First-principles data

In the lab, unstrained HgTe (F-43m) shows a volume of 33.70 Å³/atom (diffraction). Within PBEsol+D3(BJ), zinc-blende mercury(II) telluride (ε_[110] = -0.5%, uniaxial) is found to have a volume of 33.2 Å³ per atom.
Hf1 P2 Sc1 V2 (I4mm, tetragonal) was studied in GGA-PBEsol, where its volume equals 14.7 Å³ per atom.
As measured, unstrained HfN (Fm-3m) has a volume of 11.53 Å³/atom (diffraction). rock-salt HfN (Fm-3m) (-0.8% uniaxial strain along [111]) was studied in CHGNet 0.3.0 (machine-learned potential), where its volume equals 11.6 Å³ per atom.
Within GGA-PBEsol, B2 Fe1 Mn3 (Fmm2, orthorhombic) is found to have a volume of 8.4 Å³ per atom.
Within PET-OMat-S (machine-learned potential), Mg2 O3 Zn1 (P4/nmm, tetragonal) (ε_[100] = +1.5%, uniaxial) is found to have a volume of 9.9 Å³ per atom.
In the lab, SrO2 (I4/mmm) shows a volume of 13.76 Å³/atom (diffraction). Within PET-MAD-S 1.6 (machine-learned potential), SrO2 (Cmcm) (remark: doubtful: it relaxed to a cell whose proportions differ from the given one's by over 8%) is found to have a volume of 17.1 Å³ per atom.
Within LDA, Cu1 O1 S1 Y1 (P4/nmm, tetragonal) is found to have a volume of 14.1 Å³ per atom.
Within SevenNet-l3i5 (machine-learned potential), Mo1 Pt1 Ti2 (Fm-3m, cubic) is found to have a volume of 15.6 Å³ per atom.
TiVSi (P4/nmm) (+1% uniaxial strain along [100]) was studied in r²SCAN, where its volume equals 14.4 Å³ per atom.
Measurements on unstrained BaSi2 (P6/mmm) find a volume of 26.87 Å³/atom (diffraction). BaSi2 (P6/mmm) (+0.5% uniaxial strain along [11-20]) was studied in BEEF-vdW, where its volume equals 25.1 Å³ per atom.
Ba1 Mg2 O3 (Immm, orthorhombic) ((100) in-plane biaxial strain of -0.8%) was studied in PET-OMat-S (machine-learned potential), where its volume equals 13.6 Å³ per atom.
Within SevenNet-l3i5 (machine-learned potential), N6 Nb1 Zr5 (P-6m2, hexagonal) is found to have a volume of 12.0 Å³ per atom.
Within GGA-PBEsol, B1 Ba1 Br1 O3 Pb1 (P3, trigonal) is found to have a volume of 22.3 Å³ per atom.
calcium trisulfide (CaS3) (Aea2, orthorhombic) was studied in HSE, where its volume equals 22.6 Å³ per atom.
Ti2VCu (P42/mmc) was studied in r²SCAN, where its volume equals 14.4 Å³ per atom.
In2Al4Se3S3 (Cm) was studied in HSE06+D3(BJ), where its volume equals 23.8 Å³ per atom.